DFT results

According to r²SCAN, Bi2Mo3O12 [Pbcn] has a volume of 21.8 Å³/atom. As measured, Bi2Mo3O12 (P21/c) has a volume of 13.99 Å³/atom (diffraction).

At the HSE06 level, Tb2GaAlO6 [P21/c] shows a volume of 10.6 Å³/atom.

According to r²SCAN, rhombohedral scandium hafnium nitride Sc2Hf2N3 [R-3m] has a volume of 13.1 Å³/atom.

At the r²SCAN level, CaTi2O4-type magnesium aluminum oxide shows a volume of 8.5 Å³/atom. As measured, MgAl2O4 (Fd-3m) has a volume of 9.42 Å³/atom (diffraction).

At the r2SCAN+U level, monoclinic strontium calcium vanadium oxide Sr2Ca3V3O13 [P21/m] shows a volume of 14.6 Å³/atom.

At the r2SCAN+rVV10 level, rhombohedral WTeSe [R3m] shows a volume of 23.1 Å³/atom.

According to r²SCAN, Hf2TiO6 [P-1] has a volume of 13.2 Å³/atom.

According to r2SCAN+rVV10, monoclinic Hg2ZnBr2Cl2 [C2] has a volume of 27.3 Å³/atom.

According to r²SCAN, rhombohedral Y2Te2S [R-3m] has a volume of 31.6 Å³/atom.

At the HSE06 level, monoclinic potassium copper thorium sulfide K2Cu2ThS4 [C2/m] shows a volume of 23.4 Å³/atom.

According to r2SCAN+rVV10, tetragonal barium tin oxide BaSnO [P4/nmm] has a volume of 23.9 Å³/atom.

At the LDA level, tetragonal chromium disilicide [I4/mmm] shows a volume of 11.4 Å³/atom. As measured, CrSi2 (P6422) has a volume of 12.02 Å³/atom (diffraction).

At the r²SCAN level, hexagonal Er-Pt compound ErPt [P63/mmc] shows a volume of 22.6 Å³/atom.

At the r²SCAN level, hexagonal scandium tantalum nitride Sc2TaN3 [P63/mmc] shows a volume of 10.9 Å³/atom.

At the r²SCAN level, trigonal cerium hafnium nitride Ce2HfN3 [P-3m1] shows a volume of 14.3 Å³/atom.

According to r²SCAN, CeCu3Mn4O12 [Im-3] has a volume of 9.7 Å³/atom.

According to r2SCAN+rVV10, rhombohedral Mg7Hg24MoNSe31 [R3m] has a volume of 27.8 Å³/atom.

According to r²SCAN, tetragonal CuAlSiSe4 [I-4] has a volume of 23.2 Å³/atom.

At the r²SCAN level, orthorhombic B3AsO6 [P212121] shows a volume of 13.6 Å³/atom.

At the r²SCAN level, InPaN2 [R-3m] shows a volume of 18.1 Å³/atom.

At the r2SCAN+U level, rhombohedral zinc iron titanium oxide Zn11Fe6Ti6O32 [R-3m] shows a volume of 10.9 Å³/atom.

According to r²SCAN, monoclinic barium iridium telluride Ba6Ir5Te16 [C2/m] has a volume of 33.2 Å³/atom.

According to r²SCAN, triclinic K2NaSrCaY3Mn4O16 [P-1] has a volume of 12.2 Å³/atom.

According to r²SCAN, triclinic CsSr3Mg7Al9N16 [P1] has a volume of 12.5 Å³/atom.

According to r²SCAN, orthorhombic LaGaO3 [Pnma] has a volume of 11.9 Å³/atom. Experiment gives LaGaO3 (Pnma) a volume of 11.74 Å³/atom (diffraction).

According to r²SCAN, tetragonal Ir-Au-Ga compound Ir5Au2Ga5 [P4mm] has a volume of 14.6 Å³/atom.

At the r²SCAN level, orthorhombic gadolinium titanium niobate [Pnc2] shows a volume of 12.0 Å³/atom.

According to PBEsol, cubic titanium ruthenium antimonide Ti16Ru15Sb [Fm-3m] has a volume of 14.4 Å³/atom.

According to r²SCAN, monoclinic Sr2ScInO4F2 [P21/c] has a volume of 14.0 Å³/atom.

According to r²SCAN, rhombohedral zirconium arsenide Zr4As5 [R-3m] has a volume of 23.0 Å³/atom.

At the r2SCAN+rVV10 level, orthorhombic potassium gallium ruthenium oxide KGa2RuO6 [Cmcm] shows a volume of 14.4 Å³/atom.

At the r²SCAN level, rhombohedral tungsten diboride [R-3m] shows a volume of 9.3 Å³/atom. In experiments on WB2 (P6/mmm), the volume is 8.03 Å³/atom (diffraction).